How well do first-principles methods describe B20 MnSi?

Bulk modulus
- calculated, r2SCAN+rVV10: 194 GPa
- calculated, GGA-PBEsol: 215 GPa
- calculated, MACE-MPA-0 (machine-learned potential): 168.2 GPa
- calculated, r²SCAN: 189 GPa
- calculated, PET-OMat-S (machine-learned potential): 155 GPa
- calculated, GGA-PBE: 206.8 GPa
- expt.: 167 GPa (X-ray diffraction in a diamond anvil cell)
- expt.: 164 GPa

Band gap
- calculated, r2SCAN+DMFT at 600 K with a fixed double counting, paramagnetic, on the r2SCAN structure: 0.00 eV
- calculated, DFT-LDA: 0.00 eV
- calculated, vdW-DF3-opt2: 0.00 eV
- calculated, GGA-PBEsol: 0.00 eV
- calculated, GGA-PBE: 0.00 eV
- calculated, HSE: 0.00 eV
- calculated, PBEsol+DMFT: 0.00 eV
- calculated, B3LYP: 0.00 eV
- calculated, N12: 0.00 eV
- calculated, WC: 0.00 eV
- calculated, PBE0: 0.00 eV
- calculated, RPBE: 0.00 eV
- calculated, r2SCANh: 0.00 eV
- calculated, r²SCAN: 0.00 eV
- expt.: 0 eV (a metal, no gap)

Formation energy
- calculated, MACE-MPA-0 (a learned potential that was trained on PBE), at its own relaxed structure and not DFT's: -0.47 eV/atom
- calculated, r²SCAN: -0.332 eV/atom
- calculated, r2SCAN+D4: -0.38 eV/atom
- calculated, MS2: -0.369 eV/atom
- calculated, revTPSS: -0.597 eV/atom
- calculated, DFT-LDA: -0.551 eV/atom
- calculated, PET-OMat-S (machine-learned potential): -0.487 eV/atom
- calculated, HSEsol: -0.107 eV/atom
- calculated, r2SCAN0: 0.105 eV/atom
- calculated, GGA-PBEsol: -0.569 eV/atom
- calculated, PBE0: -0.006 eV/atom
- calculated, SCAN: -0.335 eV/atom
- calculated, HSE: 0 eV/atom
- calculated, revPBE: -0.432 eV/atom
- expt.: -14.48 kcal/mol, or -0.314 eV/atom (formation enthalpy, 298 K)
- expt.: -60 kJ/mol, or -0.311 eV/atom (formation enthalpy)
- expt.: -60.7 kJ/mol, or -0.315 eV/atom (formation enthalpy, 298 K)
- expt.: -58.62 kJ/mol, or -0.30375 eV/atom (formation enthalpy)

C11
- calculated, PET-OMat-S (machine-learned potential): 317.9 GPa
- calculated, GGA-PBE: 394.7 GPa
- calculated, r²SCAN: 352 GPa
- calculated, GGA-PBEsol: 415.7 GPa
- calculated, MACE-MPA-0 (machine-learned potential): 334.8 GPa
- expt.: 316.5 GPa (cubic B20, single crystal, 300 K, resonant ultrasound spectroscopy)
- expt.: 320.4 GPa (cubic B20, single crystal, 34 K, resonant ultrasound spectroscopy)
- expt.: 320.6 GPa (single crystal, 6.5 K, ultrasonic pulse-echo)